Benchmark for C4H14Br4N2Pb (P-1)

Volume
- expt.: 13.11 Å³/atom (173 K, diffraction)
- calculated, r2SCAN+rVV10: 12.93 Å³/atom